## hcp Ta
DFT-PBEsol results
atomic volume: 18.1 A^3/atom
experiment: Ta (P-421m): volume 18.34 Å³/atom (diffraction)

## rhombohedral Ga2NAs [R3m, #160]
optB88-vdW results
atomic volume: 17.4 A^3/atom

## TiHf2NbSi4 [Pmmm]
vdW-DF-cx results
atomic volume: 16.2 A^3/atom

## hexagonal SiC [P6_3/mmc, #194]
PET-OMat-S+D3(BJ) (machine-learned potential) results
atomic volume: 15.0 A^3/atom
experiment: SiC (24-layer polytype, R3m): volume 10.37 Å³/atom (diffraction)